Calculated properties

| compound | symmetry | system | experiment | method | volume [Å³ per atom] |
|---|---|---|---|---|---|
| Nb | Im-3m | +1.5% (001) biaxial strain | unstrained Nb (Im-3m): volume = 18.56 Å³/atom (diffraction) | PBE | 18.3 |
| ordered Hg<sub>0.5</sub>Cd<sub>0.5</sub>S<sub>0.5</sub>Se<sub>0.5</sub> | P3m1 | - | - | r2SCAN+D3(BJ) | 27.1 |
| ordered Cd<sub>0.25</sub>Hg<sub>0.25</sub>Zn<sub>0.5</sub>Se | P3m1 | -1% (11-20) biaxial strain | - | RPBE | 28.2 |
| ordered Hf<sub>0.25</sub>Zr<sub>0.75</sub>O<sub>2</sub> | P4/mmm | under 7.5 GPa pressure | - | SevenNet-0 (machine-learned potential) | 10.9 |
| NiO (nickel oxide) | R-3m | - | NiO (Fm-3m): volume = 9.12 Å³/atom (diffraction) | PBEsol | 8.7 |
| TiSiO<sub>4</sub> | F-43m | initialized in the I-4 phase | - | PBEsol | 20.6 |
| ZrCS | C2/m | +2% (001) biaxial strain | - | PET-OMat-S (machine-learned potential) | 15.4 |
| cubic GaSb | - | - | - | r2SCAN | 28.8 |
| Ge<sub>7</sub>C | Amm2 | - | - | GFN1-xTB (tight binding) | 22.4 |
| B2 ZnTi | - | - | - | PET-MAD-S 1.6 (machine-learned potential) | 15.3 |
| AlB3P4 | Imm2 | - | - | PBE+D3(BJ) | 16.8 |
| ordered W<sub>0.5</sub>Mo<sub>0.5</sub>O<sub>3</sub> | P4mm | - | - | PBE | 14.5 |